[GGA-PBEsol] Ta4PdPt5 [Amm2]: computed energy band gap = 0.00 eV
[HSE] BaMnWO6 [P312], uniaxially strained by +2% along [11-20], zero transverse strain: computed energy band gap = 3.64 eV
[r²SCAN] CdZn2S3 [I-4m2], under biaxial strain of -1.5% in the (001) plane: computed energy band gap = 2.12 eV
[HSE] AlB2N3 [Imm2]: computed energy band gap = 4.51 eV
[GGA-PBEsol] Fr2NbSeI3Cl2 [Cm]: computed energy band gap = 0.78 eV
[r²SCAN] ScAgCuIn [F-43m], under biaxial strain of +1% in the (001) plane: computed energy band gap = 0.00 eV
[LDA] Cd3SnSe4 [I-42m]: computed energy band gap = 0.78 eV
[HISS+SOC] BeIn2SnAs2P2 [C2], at 1 GPa: computed energy band gap = 1.71 eV
[HSE] Cd3Zn3SeTe5 [P3m1], under 0.5 GPa pressure: computed energy band gap = 1.19 eV
[r²SCAN0] CsNaHgSe2 [I-4m2]: computed energy band gap = 2.19 eV
[HSE] germanium disulphide [Fdd2], uniaxially strained by +1.6% along [010], zero transverse strain: computed energy band gap = 3.58 eV [measured: unstrained GeS2 (amorphous): optical gap 3.07 eV (298 K, Tauc gap)]
[DD-RSH-CAM] Ag2Au2SeS [Pm]: computed energy band gap = 2.15 eV
[rev-vdW-DF2] SiC2O4 [C2/c]: computed energy band gap = 1.59 eV
[SCAN] InGaAsSb [Pmm2], -4.5% uniaxial strain along [100], other dimensions held: computed energy band gap = 0.00 eV
[HSE] Y6AlGaC2 [Fm-3m]: computed energy band gap = 0.00 eV
[HSE] K2AgIrCl6 [P-3m1]: computed energy band gap = 3.48 eV
[DD-RSH-CAM] MoSnO4 [P213]: computed energy band gap = 5.39 eV
[SCAN] YCuS2 [P3m1]: computed energy band gap = 1.71 eV
[AM05] TaVIr2O8 [Immm], under biaxial strain of +0.5% in the (001) plane: computed energy band gap = 0.00 eV
[GW (G0W0@r²SCAN)] MgSc2SnN4 [I-42m]: computed energy band gap = 3.20 eV
[GW (G0W0@HSE06)] lead metastannate [R-3]: computed energy band gap = 4.85 eV [measured: PbSnO3 (Fd-3m): band gap 2.8 eV (powder, UV-vis diffuse reflectance)]
[LDA] Nb2Hf2GeSi [P4mm]: computed energy band gap = 0.00 eV
[ωB97X] Ba2LaTaO6 [R-3], +1.6% uniaxial strain along [1-100] (remark: doubtful: the cells may differ in a second way, such as a distortion that only some of them made, so their differences needn't come from the stated change): computed energy band gap = 10.19 eV
[SG4] In3GaP2Sb2 [Cm]: computed energy band gap = 0.00 eV
[N12] YPt2Zn [P4/mmm]: computed energy band gap = 0.00 eV
[PBEsol+DMFT] Ba2RuN2 [I4/mmm]: computed energy band gap = 0.41 eV
[vdW-DF-cx] Mg2Zn3CdSe4Te2 [P1]: computed energy band gap = 1.56 eV
[HSE] chalcopyrite zinc germanium diphosphide, ε_biax = +1% in the (110) plane, all other strains zero: computed energy band gap = 1.97 eV [measured: unstrained ZnGeP2 (I-42d): band gap 2.0 eV (single crystal, absorption edge and electroreflectance)]
[DD-r²SCANH] delafossite LaCuO2 [R-3m]: computed energy band gap = 4.59 eV
[evGW@r²SCAN] Au2SnS3 [Cc]: computed energy band gap = 1.21 eV
[RS-DDH] NaLiTe [P42/mmc]: computed energy band gap = 3.71 eV
[rSCAN] ZrPtNi4 [F-43m]: computed energy band gap = 0.00 eV